With MS-B86bl, we obtain for W₃Ta (space group Pm3̄n, no. 223) a V/N of 17 Å^3/atom. As measured, ZnPt3 (Pm-3m) has a volume of 14.75 Å³/atom (diffraction). With hybrid DFT (HSE06), we obtain for L12 ZnPt₃ a V/N of 15 Å^3/atom. Calculations on Co₂PtPdSi₂ (space group P4mm, no. 99) (ε_[110] = +2.25%, uniaxial) with vdW-DF3-opt1 yield a V/N of 13 Å^3/atom. Calculations on In₄AlPAs₄ (space group I4̄m2, no. 119) with DFT-PBEsol yield a V/N of 26 Å^3/atom. Calculations on HfV₄W (space group F4̄3m, no. 216) with PET-OMat-S (machine-learned potential) yield a V/N of 15 Å^3/atom. With DFT (r2SCAN), we obtain for LaPdAs (space group I4₁md, no. 109) a V/N of 23 Å^3/atom. Calculations on Rh₂CdLi₃ (space group Cmmm, no. 65) with r²SCAN+D3(BJ) yield a V/N of 14 Å^3/atom. Calculations on Mg₆CdZnTe₈ (space group P4/mmm, no. 123) with hybrid DFT (HSE06) yield a V/N of 26 Å^3/atom. Calculations on OsPdSb (space group F4̄3m, no. 216) with DFT (r2SCAN) yield a V/N of 19 Å^3/atom. Calculations on AgPN₂ (space group I4̄2d, no. 122) (pressurized to 4 GPa) with DFT (r2SCAN) yield a V/N of 11 Å^3/atom. With PET-OMAD-S (machine-learned potential), we obtain for Y2O2Se (space group P-3m1) (-3% uniaxial strain along [11-20]) a V/N of 17 Å^3/atom. In experiments on unstrained VNi3 (I4/mmm), the volume is 11.14 Å³/atom (diffraction). With CHGNet 0.3.0 (machine-learned potential), we obtain for D022 VNi3 (space group I4/mmm) (-0.8% uniaxial strain along [001]) a V/N of 11 Å^3/atom. Experimentally, unstrained RbScO2 (P63/mmc) has a volume of 14.63 Å³/atom (diffraction). With hybrid DFT (HSE06), we obtain for RbScO₂ (space group P6₃/mmc, no. 194) (ε_[11̄00] = +2%, uniaxial) a V/N of 15 Å^3/atom. When Cs2HfI6 (Fm-3m) is measured, the volume is 43.46 Å³/atom (diffraction). Calculations on vacancy-ordered double perovskite cesium hexaiodohafnate with HISS yield a V/N of 46 Å^3/atom. Calculations on BaSrHgSb₂ (space group Cmc2₁, no. 36) with PET-OMat-S (machine-learned potential) yield a V/N of 36 Å^3/atom. With revTPSS, we obtain for Sr₃InO (space group Pm3̄m, no. 221) (+1% (001) biaxial strain) a V/N of 28 Å^3/atom. With hybrid DFT (HSE06), we obtain for GaAlB2P4 (space group Pm) (-2.4% biaxial strain in the (100) plane) a V/N of 15 Å^3/atom. With DFT-PBEsol, we obtain for Ge7Si3 (space group R3m) (+0.8% biaxial strain in the (11-20) plane) a V/N of 22 Å^3/atom. Calculations on NaTaSe₂ (space group P6̄m2, no. 187) with DFT (r2SCAN) yield a V/N of 20 Å^3/atom. Calculations on hexagonal GST147 (ε_[11̄00] = +2.4%, uniaxial) with rVV10 yield a V/N of 33 Å^3/atom. Calculations on Pb₄S₂SeTe (space group Cm, no. 8) with PET-OMAD-S (machine-learned potential) yield a V/N of 28 Å^3/atom. With DFT-PBEsol, we obtain for Na₄AuBr₃ (space group Cmmm, no. 65) a V/N of 26 Å^3/atom. With r²SCAN+SOC, we obtain for IrAgCu₆ (space group P4/mmm, no. 123) a V/N of 13 Å^3/atom. With rVV10, we obtain for Mo₂RhS₂Se₄ (space group P3m1, no. 156) a V/N of 21 Å^3/atom.